Computed values

When Sc₄GaSeS₂ (P2/m) is calculated with HSE12s, the calculated VBM–CBM gap is 0.00 eV.
We ran Stillinger-Weber (force field) on ordered Cd₀.₅Hg₀.₅S (Pna2₁) (-0.75% equibiaxial strain in (001)) and found that its average volume per atom is 24.7 Å³ per atom.
As measured, SiSe2 (phase not stated) has a band gap of 2.4 eV. When SiSe₂ (Ibam) is calculated with HSE06+D3, the calculated VBM–CBM gap is 2.94 eV.
We ran PBEsol on Pb₂ZnS₂Se (Cmc2₁) (-1% equibiaxial strain in (001)) and found that its calculated VBM–CBM gap is 0.76 eV.
We ran PBEsol on ordered Si₀.₅Sn₀.₅ (I4̄) (-1.6% equibiaxial strain in (001)) and found that its strain energy Es is 4.634 meV atom⁻¹ and its avg. in-plane stress (+ = tension) is -1.771 GPa.
We ran LAK on RbKAuP (P2₁/m) (remark: doubtful: it includes the strain energy of another functional's geometry) and found that its formation energy is -0.63 eV per atom.
When HoSCl (Pmmn) is calculated with rev-vdW-DF2, the longest Ho–X distance (X = first-shell neighbor) is 2.738 Å.
When YCuCoGe₂ (I4̄m2) is calculated with PBEsol, the average volume per atom is 15.9 Å³ per atom.
When CaMg₃Hf₄Co₆ (Pm) is calculated with PET-OMat-S (machine-learned potential) (remark: without LO-TO splitting), the top zone-centre optical mode is 325 cm⁻¹.
When VCu3 (Pm-3m) is calculated with r²SCAN+SOC, the electronic DOS in a window of about ±0.2 eV centered on the Fermi energy is 0.508 states/eV per atom, the maximum atom-resolved spin moment is 2.352 μ_B and the maximum absolute m_orb over all atomic sites is 0.012 μ_B.
When Pb2SeTe (P4/mmm) is calculated with PET-OMAD-S (machine-learned potential), the ΔE relative to the Imma configuration is 12.97 meV atom⁻¹.
When InN (F-43m) is measured, the highest zone-centre phonon is 457 cm⁻¹ (film, Raman scattering). When rock-salt InN (Fm-3m) is calculated with LDA (remark: without LO-TO splitting), the top zone-centre optical mode is 287 cm⁻¹.